{"formula": "InBr3", "sg": "C2/m", "expt.": "volume = 30.33 Å³/atom (diffraction)", "xc": "vdW-DF-cx", "volume [Å³ per atom]": 31.4}